r²SCAN run on Lu3YO6 (Cm, #8) finished: ΔEf = -3.80 eV per atom
PET-OMAD-S (machine-learned potential) run on TaHf2C3 (Immm, #71) finished: ΔEf = -0.96 eV per atom
GGA-PBE run on Mo4IrPt3 (Pmm2) (remark: doubtful: it includes the strain energy of another functional's geometry) finished: ΔEf = -0.31 eV per atom
MACE-MPA-0+D3(BJ) (machine-learned potential) run on ordered Mg1.5Zn0.5SiO4 (P-3m1, #164) finished: ΔEf = -2.75 eV per atom
GGA-PBE run on ordered PbS0.5Se0.5 (R-3m, #166) finished: ΔEf = -0.56 eV per atom
DFT-LDA run on ordered ZnS0.5Se0.5 (P3m1, #156) (remark: doubtful: it includes the strain energy of another functional's geometry) finished: ΔEf = -0.76 eV per atom
MACE-MPA-0+D3(BJ) (machine-learned potential) run on Sb8S6Te5Se (Pm) finished: ΔEf = -0.22 eV per atom
MACE-MPA-0+D3(BJ) (machine-learned potential) run on HfGeSn2O8 (I-4m2, #119) finished: ΔEf = -1.94 eV per atom
r2SCAN+rVV10 run on SnSb2Te4 (R-3m, #166) (remark: doubtful: it includes the strain energy of another functional's geometry) finished: ΔEf = -0.16 eV per atom; vs measured: formation enthalpy -143.6 kJ/mol (powder, 298 K, EMF of concentration cells)
r2SCAN+D3(BJ) run on 2H-NbS2 (P6_3/mmc, #194) finished: ΔEf = -1.28 eV per atom; vs measured: NbS2 (phase not stated): formation enthalpy -356 kJ/mol (298.15 K)
PET-OMAD-S (machine-learned potential) run on SnHfZr2Te8 (P2/m, #10), nanosheet, 1 layer thick (remark: doubtful: it includes the strain energy of another functional's geometry) finished: ΔEf = -0.61 eV per atom
r²SCAN run on PtHfSi (Pnma, #62) (remark: doubtful: it includes the strain energy of another functional's geometry) finished: ΔEf = -1.15 eV per atom
GGA-PBEsol run on Ni2Co3Si10 (C2/m, #12) finished: ΔEf = -0.57 eV per atom
PBE+D3 run on CuNa3I4 (P-43m, #215) finished: ΔEf = -1.11 eV per atom
SevenNet-l3i5 (machine-learned potential) run on CrIBr2, nanosheet finished: ΔEf = -0.79 eV per atom
DFT-LDA run on ordered In0.5Ga1.5BP3 (C2, #5) (remark: doubtful: it includes the strain energy of another functional's geometry) finished: ΔEf = -0.25 eV per atom
PET-OMat-S (machine-learned potential) run on AlSc2N3 (Immm, #71) finished: ΔEf = -1.64 eV per atom
PET-OMAD-S+D3(BJ) (machine-learned potential) run on BiAg3Se3 (R3c, #161) finished: ΔEf = -0.08 eV per atom
PBE+D3(BJ) run on NbTaO4 (Cm), sheet, 1 layer finished: ΔEf = -2.20 eV per atom
GGA-PBE run on Ti2NbHfPb4O12 (Amm2, #38) (remark: doubtful: it includes the strain energy of another functional's geometry) finished: ΔEf = -2.34 eV per atom
MACE-MPA-0 (machine-learned potential) run on orthorhombic Ni2Si finished: ΔEf = -0.56 eV per atom; vs measured: formation enthalpy -33.6 kcal/mol, or -0.486 eV/atom (δ, orthorhombic)
GGA-PBE run on Ni5Pt4Fe2Mn (P4mm, #99) (remark: doubtful: it includes the strain energy of another functional's geometry) finished: ΔEf = -0.15 eV per atom
r2SCAN+D4 run on ordered Rb0.5K0.5Sr3 (P-6m2, #187) (remark: doubtful: it includes the strain energy of another functional's geometry) finished: ΔEf = 0.13 eV per atom
PBE+D4 run on GaIn5As2PSb3 (Pm, #6) (remark: doubtful: it includes the strain energy of another functional's geometry) finished: ΔEf = -0.07 eV per atom